According to DFT-PBE, InSb (P6̄m2) has a mean atomic volume of 27.7 Å^3/atom. When InSb (F-43m) is measured, the volume is 33.98 Å³/atom (diffraction).
According to PBE+rVV10L, Sb₄N₃F₃ (C2/m) (remark: doubtful: the gap is so narrow that the bands may be inverted) has a harmonic mean of the directional hole effective masses of 0.320 m_e.
At the DFT-PBE level, SiGeO₄ (P2₁/c) shows a calculated band gap of 2.65 eV.
According to DFT-PBEsol, Cd5S4Te (I-4m2) has a mean atomic volume of 26.5 Å^3/atom.
At the DFT-r2SCAN level, Sc₂GeHfO₇ (Cm) ((001) biaxial strain, ε = +1%) shows a harmonic mean of the directional hole effective masses of 3.167 m_e, a strain-induced change in total energy of 1.726 meV per atom and an avg. in-plane stress (+ = tension) of 2.251 GPa.
At the PBE+U level, HfO₂ (P4₂/nmc) shows a calculated band gap of 4.65 eV. Measurements on HfO2 (phase not stated) find a band gap of 5.5 eV (approximate).
At the PET-MAD-S 1.6 (machine-learned potential) level, SrMgCl₄ (P4/mmm) shows a heat of formation of -2.30 eV per atom.
At the MACE-MPA-0 (machine-learned potential) level, Co₈GeSi₇ (R3) shows a mean atomic volume of 10.9 Å^3/atom.
According to PET-MAD-S 1.6 (machine-learned potential), MgZn₂SeTe₂ (P3m1) has a heat of formation of -0.81 eV per atom.
At the DFT (LDA) level, In₄SeS₃ (P3m1) shows an electron band mass of 0.09 m_e.
At the PBEsol+U level, AuCrS₂ (R3̄m) shows a magnetic moment per atom of 0.00 μB per atom.
At the DFT-r2SCAN level, Li₂GaAlGe₂ (F4̄3m) (remark: doubtful: it includes the strain energy of another functional's geometry) shows a relative energy vs. R3m ordering of 0.129 meV per atom.
At the DFT-PBEsol level, NaZnGa₈ (C2/m) (remark: doubtful) shows an a-axis length of 11.87 Å.
According to DFT-r2SCAN, Pb₃Hf₂SnO₉ (P4/mmm) has a mean atomic volume of 13.8 Å^3/atom.
At the DFT-PBE level, Li₅InP (P4/mmm) shows an elastic stiffness c33 of 33.98 GPa, an elastic stiffness c44 of 15.73 GPa, a Hill-averaged Poisson ratio of 0.245, a polycrystalline longitudinal sound velocity of 4.569 km/s, a transverse acoustic velocity v_T in polycrystalline form of 2.656 km/s and a θ_D^el of 336.4 K.
At the PBE+D3(BJ) level, Cu shows a transverse acoustic velocity v_T in polycrystalline form of 2.551 km/s and a θ_D^el of 377.1 K. Experiment gives it a transverse speed of sound of 2320 m/s (A1 (fcc)) and a Debye temperature of 343 K (low-temperature value).
At the SevenNet-l3i5+D3(BJ) (machine-learned potential) level, CeCuSiH (P3̄m1) shows a bulk elastic modulus of 110 GPa.
At the DFT-PBEsol level, ZrWMo₄N₆ (P3m1) (pressure: 8 GPa) shows a ΔV/V_0 of -2.143 %.
At the PBE+D3(BJ) level, AlBN₂ (Imm2) (+1.6% strain applied along the [010] axis) shows a mean atomic volume of 9.7 Å^3/atom.
At the PET-OMat-S (machine-learned potential) level, Mg₃P₂ (P3̄m1) ((0001) biaxial strain, ε = -1%) shows a strain-induced change in total energy of 1.796 meV per atom and an avg. in-plane stress (+ = tension) of -1.476 GPa.
According to DFT-PBEsol, Ge3Si13 (Cm) (+1.6% biaxial strain in the (001) plane, other dimensions held) has a calculated direct gap E_g,dir of 0.773 eV.
According to r2SCAN+rVV10, Co₂NiPtGe₂Si₂ (I4mm) (remark: doubtful: it includes the strain energy of another functional's geometry) has a heat of formation of -0.20 eV per atom.
According to LAK, GaAl2N3 (C222) has a calculated direct gap E_g,dir of 4.267 eV. When GaAl2N3 (alloy, P63mc) is measured, the band gap is 4.87 eV (film, optical transmittance and reflectance).
According to DFT-PBEsol, Si₃GeO₈ (Pmmm) has a heat of formation of -2.47 eV per atom.